r2SCAN+rVV10 predicts that cubic CsNbI6 (#216) has a V/N of 46.0 Å3/atom. r2SCAN+rVV10 predicts that monoclinic XeIBr (#14) has a total magnetic moment per atom of 0.00 Bohr magnetons per atom. r2SCAN, of the electrons alone, at long wavelengths predicts that orthorhombic Cs2TiN2 (#72) has an optical anisotropy Δn of 0.465 and a refr. index of 2.218. In experiments on GeS2 (I-42d), the volume is 22.88 Å³/atom (diffraction). r2SCAN+rVV10 gives orthorhombic GeS2 (#72) a V/N of 25.7 Å3/atom. r2SCAN, from the optical spectrum predicts that L12 Mg3In has a plasma frequency of the conduction electrons of 7.81 eV. PBEsol gives hexagonal ScTiB4 (#191) an electrical resistivity at 300 K of 6.5 μΩ·cm. PBE, from the Fermi surface gives hexagonal Sc6IrSb2 (#189) an average plasma frequency ωp of 2.06 eV. r2SCAN+rVV10 with independent particles and HSE06's gap, where absorption reaches 1 per μm predicts that trigonal W4P4Se5S6 (#143) (remark: by direct transitions alone, 0.20 eV above the indirect gap) has an E(α = 1 μm⁻¹) of 2.21 eV.